PET-OMat-S (machine-learned potential) run on InGaAl2P2Sb2 (space group P2), +1.2% biaxial strain in the (001) plane (remark: without LO-TO splitting) finished: highest Γ-point phonon frequency = 359 cm⁻¹
HISS run on Cd3MgS4 (space group Amm2) finished: calculated Eg = 3.03 eV
PBEsol run on Ti2CS (space group R3m), on the lattice of Hf2CS finished: ρλ product along [001] = 97.12 10⁻¹⁶ Ω m²
r2SCAN run on CHfN2Ti6Zr2 (space group Cm) finished: mean separation ⟨d⟩ between zirconium and its 2 closest neighbors = 2.338 Å, mean separation ⟨d⟩ between hafnium and its 2 closest neighbors = 2.309 Å
r2SCAN+rVV10 run on NiO6Zn5 (space group C2/m) finished: calculated Eg = 1.38 eV
HSE06 run on BaFe2O6 (space group P-31m) (remark: not the ground state) finished: net magnetic moment μ = 0.67 Bohr magnetons per atom
HISS run on CoCrCu2O4 (space group C2/m), (001)-plane biaxial strain: +2.4% finished: calculated Eg = 3.18 eV
r2SCAN run on Al2GaN2P (space group Cm) finished: lowest zone-center optical phonon frequency (negative if imaginary) = 168.2 cm⁻¹
PBEsol run on Br4I2K2Te (space group I4/m), (001)-plane biaxial strain: +1.5% finished: static dielectric constant κ = 10.2
PBEsol run on BiF4Tl (space group P4/mmm) finished: lowest zone-center optical phonon frequency (negative if imaginary) = 46.11 cm⁻¹
SevenNet-0+D3(BJ) (machine-learned potential) run on CdClO2Sb (space group P21/m) finished: bulk modulus = 55 GPa
PBEsol run on BaMgSc (space group Imma) finished: mean atomic volume = 32.8 Å³ per atom
HSE12 run on Ag3BiCd2O6 (space group C2/m) (remark: doubtful) finished: calculated Eg = 1.29 eV
PET-MAD-S 1.6+D3(BJ) (machine-learned potential) run on ZnHg7SSe7 (space group P3m1) finished: arithmetic mean of the Voigt and Reuss shear moduli = 14.33 GPa, VRH Young's modulus = 39.30 GPa, c11 = 67.88 GPa, c12 = 42.87 GPa, c13 = 37.04 GPa, c33 = 90.68 GPa
PBEsol run on Sc3ZnGa2 (space group P4/mmm) (remark: without LO-TO splitting) finished: highest Γ-point phonon frequency = 232 cm⁻¹
r2SCAN+D4 run on KCuSe (space group P63/mmc) finished: mean atomic volume = 23.7 Å³ per atom; vs observed: volume = 24.06 Å³/atom (diffraction)